Crystal & Space group & System & Theory & Result & observed \\
\hline
Pd3P2S8 & P-3m1, No. 164 & geometry optimized at the r²SCAN+rVV10 level & QSGW & calculated band-gap energy 3.26 eV & band gap = 2.0 eV (trigonal layered kagome, single crystal, optical transmittance) \\
211 MAX phase V2AlC & - & - & AM05 & rigidity modulus μ of the isotropic aggregate 143 GPa; orientation-averaged Young's modulus 341 GPa; Poisson's ratio of a randomly oriented polycrystal 0.192; C11 364 GPa; C12 78.9 GPa; C13 108 GPa & shear modulus = 116 GPa, Young's modulus = 277 GPa (polycrystal, ultrasonic speeds of sound), Poisson's ratio = 0.2 (211 MAX phase) \\
t-ZrO2 & - & - & PBE+D3 & atomic volume 11.3 A^3/atom & volume = 11.13 Å³/atom (diffraction) \\
V2GeC & P63/mmc, No. 194 & - & revPBE & heat of formation -0.47 eV per atom & - \\
C54 TiSi2 & Fddd & - & LAK & C33 439 GPa; C44 78.0 GPa; C66 123 GPa & - \\
FeB-type HfSi & Pnma, No. 62 & - & HSE & heat of formation -0.88 eV per atom & formation enthalpy = -142 kJ/mol (298 K) \\
YAg2 & I4/mmm, No. 139 & - & r²SCAN & E_coh 3.60 eV per atom & - \\
Sr2YNbO6 & P21/c & - & revPBE+D3 & heat of formation -3.10 eV per atom & - \\
Tl2Te3 & Cc, No. 9 & geometry optimized at the r²SCAN+rVV10 level & CAM-B3LYP & calculated band-gap energy 2.84 eV & Tl2Te3 (C2/c): band gap = 0.7 eV (single crystal, conductivity and Hall effect) \\
fergusonite LaNbO4 & C2/c, No. 15 & - & HSEsol & atomic volume 13.4 A^3/atom & volume = 13.95 Å³/atom (diffraction) \\
Ag2GeS3 & Cmc21 & - & PBE0 & calculated smallest valence-to-conduction band separation at the same k-point 2.52 eV & smallest direct gap = 2.13 eV (powder, UV-vis diffuse reflectance) \\
perovskite RbMnF3 & Pm-3m, No. 221 & - & B3LYP & static dielectric constant 8.9 & static permittivity = 8 (298 K, approximate, 100 Hz to 10 MHz, bridge method) \\